Within PBEsol, CsNa2ScP2O8 in P-3m1 is found to have a ΔE_f of -2.6 eV atom⁻¹.

Within HSE06, Na4Ca4As3P in No. 215 (remark: doubtful: it includes the strain energy of another functional's geometry) is found to have an energy of mixing ΔE_mix (reference states: NaCaP and NaCaAs, both in space group F-43m) of 1.459 meV/atom.

Within r2SCAN, InGaAl2P2Sb2 in No. 3 is found to have a V/N of 26 Å3/atom.

CaNiPd in Imma was studied in PET-OMat-S (machine-learned potential), where its V/N equals 17 Å3/atom.

Zn2SnO4 in No. 121 was studied in PBEsol (remark: doubtful), where its static k value equals 9.

Within rMS-RPBEl, Rh2CuSn in No. 225 (on the lattice of Rh2CuGe) is found to have a density of states within about 0.2 eV of the Fermi energy of 0.342 states/eV per atom and an average band velocity magnitude at E_F of 5.767 10⁵ m/s.

Within PBEsol+D3(BJ), InGaSb2 in No. 25 is found to have a density of states within about 0.2 eV of the Fermi energy of 0.393 states/eV per atom and an average band velocity magnitude at E_F of 10.07 10⁵ m/s.

Pd5In in No. 155 was studied in PBEsol, where its ΔE_f equals -0.3 eV atom⁻¹.

TaPd2 in No. 71 (+3.6% biaxial strain in the (001) plane, other dimensions held) was studied in PET-OMat-S (machine-learned potential), where its lowest q = 0 optical phonon frequency ν_opt (minus sign if imaginary) equals 93.52 cm-1.

Within PBEsol, RbGeH2 in C2 is found to have a static k value of 6.

Within r2SCAN, Cs2Bi2O5 in No. 1 (-1.5% uniaxial strain along [100]) (remark: doubtful: this method may have relaxed the cell to another structure than the given one) is found to have a lowest q = 0 optical phonon frequency ν_opt (minus sign if imaginary) of 46.28 cm-1 and an average high-frequency dielectric constant of 3.630.

Within HISS, chalcopyrite CdGeAs2 in No. 122 is found to have a theoretical minimum direct energy gap of 0.775 eV. In experiments on CdGeAs2 (I-42d), the band gap is 0.53 eV.